First-principles data

1. WMoCo6 (space group P-6m2): r²SCAN density of states within about 0.2 eV of the Fermi energy 0.648 states/eV per atom, spin polarization ratio near the Fermi energy 22.87 %, maximum atom-resolved spin moment 0.804 μB
2. tetragonal WGeSi (space group I4mm, tetragonal), +3% biaxial strain parallel to (001): PBEsol density of states within about 0.2 eV of the Fermi energy 0.138 states/eV per atom, strain energy Es 35.45 meV atom⁻¹, avg. in-plane stress (+ = tension) 12.71 GPa
3. monoclinic ordered Ta₀.₅Nb₀.₅N (space group C2/m, monoclinic), uniaxially strained by -0.8% along [100]: PBE density of states within about 0.2 eV of the Fermi energy 0.358 states/eV per atom, strain energy Es 0.638 meV atom⁻¹, stress along the uniaxial loading direction (positive for tension) -2.232 GPa
4. tetragonal Mn₆Zn₂BN (space group P4/mmm, tetragonal): PBE density of states within about 0.2 eV of the Fermi energy 0.643 states/eV per atom, spin polarization ratio near the Fermi energy -29.67 %, maximum atom-resolved spin moment 2.223 μB
5. tetragonal SrCo₂Ge₂ (space group I4/mmm, tetragonal): RPBE density of states within about 0.2 eV of the Fermi energy 0.495 states/eV per atom
6. Cd2SeTe (space group R-3m), +4.5% shear strain between [1-100] and [0001]: PW91 density of states within about 0.2 eV of the Fermi energy 0.303 states/eV per atom, mean Fermi velocity ⟨vF⟩ 4.279 10⁵ m/s
7. tetragonal WMoGeSi₃ (space group P4mm, tetragonal): r²SCAN density of states within about 0.2 eV of the Fermi energy 0.074 states/eV per atom
8. orthorhombic La₂Co₃ (space group Cmce, orthorhombic), [100] axis strained by +3%, remaining dimensions unchanged: r²SCAN density of states within about 0.2 eV of the Fermi energy 0.816 states/eV per atom, spin polarization ratio near the Fermi energy -19.99 %, maximum atom-resolved spin moment 1.671 μB [observed: unstrained La2Co3 (Cmce): ordered moment = 0.35 μB (powder, for Co, neutron diffraction)]
9. MgAg2In (space group Fm-3m), on the lattice of MgAg2Cd: r²SCAN density of states within about 0.2 eV of the Fermi energy 0.192 states/eV per atom, mean Fermi velocity ⟨vF⟩ 14.99 10⁵ m/s
10. tetragonal SrFeCO₂ (space group P4/mmm, tetragonal), [001] axis strained by +1.5%, remaining dimensions unchanged: PBE density of states within about 0.2 eV of the Fermi energy 0.350 states/eV per atom, spin polarization ratio near the Fermi energy 0.61 %, maximum atom-resolved spin moment 2.140 μB, strain energy Es 2.615 meV atom⁻¹, stress along the uniaxial loading direction (positive for tension) 4.737 GPa
11. trigonal HfNb₂N₃ (space group P3̄m1, trigonal): PBE density of states within about 0.2 eV of the Fermi energy 0.421 states/eV per atom
12. FeNi (space group Pm-3m): PBEsol density of states within about 0.2 eV of the Fermi energy 1.593 states/eV per atom, mean Fermi velocity ⟨vF⟩ 2.619 10⁵ m/s, spin polarization ratio near the Fermi energy -78.77 %, maximum atom-resolved spin moment 2.715 μB [observed: Fe0.5Ni0.5 (alloy, Fm-3m): ordered moment = 2.54 μB (single crystal, for Fe, 300 K, disordered, neutron scattering)]
13. cubic MoSi (space group P2₁3, cubic), +2.4% biaxial strain parallel to (110): r2SCAN+rVV10 density of states within about 0.2 eV of the Fermi energy 0.654 states/eV per atom, strain energy Es 21.80 meV atom⁻¹, avg. in-plane stress (+ = tension) 9.850 GPa
14. rhombohedral La₂CCl (space group R3̄m, rhombohedral): PBEsol density of states within about 0.2 eV of the Fermi energy 0.387 states/eV per atom, mean Fermi velocity ⟨vF⟩ 4.981 10⁵ m/s, intraband plasma frequency ωp (isotropic average) 3.648 eV, basal-plane Drude plasma energy ħω_p 4.238 eV, intraband plasma energy for polarisation parallel to the c axis 2.002 eV, product of resistivity and electron mean free path, averaged over directions 20.49 10⁻¹⁶ Ω m²
15. tetragonal Ti₄CN (space group I4̄m2, tetragonal): PBE density of states within about 0.2 eV of the Fermi energy 0.545 states/eV per atom
16. orthorhombic PtNiGeSi (space group Pmn2₁, orthorhombic), +2.4% biaxial strain parallel to (100): LDA (remark: doubtful: the k-mesh, or the interpolation on it, may be too coarse) density of states within about 0.2 eV of the Fermi energy 0.300 states/eV per atom
17. tetragonal La₂ScTiO₆ (space group P4/mmm, tetragonal), under an applied pressure of 8 GPa: RPBE density of states within about 0.2 eV of the Fermi energy 0.383 states/eV per atom, spin polarization ratio near the Fermi energy 28.73 %
18. RhPt (space group R-3m): PBE density of states within about 0.2 eV of the Fermi energy 1.657 states/eV per atom, mean Fermi velocity ⟨vF⟩ 4.342 10⁵ m/s
19. hexagonal TaReSe₄ (space group P6̄m2, hexagonal), under an applied pressure of 0.5 GPa: PBE density of states within about 0.2 eV of the Fermi energy 0.782 states/eV per atom
20. rhombohedral SiNbO₄ (space group R3̄m, rhombohedral): SCAN density of states within about 0.2 eV of the Fermi energy 0.339 states/eV per atom
21. trigonal Cd₃S₂Se (space group P3̄m1, trigonal): LDA density of states within about 0.2 eV of the Fermi energy 0.196 states/eV per atom
22. orthorhombic FePtPdNi (space group Pmmm, orthorhombic), -3% biaxial strain parallel to (010): PBE density of states within about 0.2 eV of the Fermi energy 0.824 states/eV per atom, mean Fermi velocity ⟨vF⟩ 3.252 10⁵ m/s, spin polarization ratio near the Fermi energy -52.38 %, maximum atom-resolved spin moment 3.101 μB
23. rhombohedral Mn₂Co₄GeSb (space group R3̄m, rhombohedral), biaxially strained by -3% in the (0001) plane, cell otherwise fixed: PBE density of states within about 0.2 eV of the Fermi energy 0.401 states/eV per atom, spin polarization ratio near the Fermi energy 14.25 %, maximum atom-resolved spin moment 3.373 μB
24. cubic perovskite calcium ruthenium trioxide, with the lattice vectors of SrRuO₃: PBE+rVV10L density of states within about 0.2 eV of the Fermi energy 0.398 states/eV per atom, spin polarization ratio near the Fermi energy -9.21 %, maximum atom-resolved spin moment 1.386 μB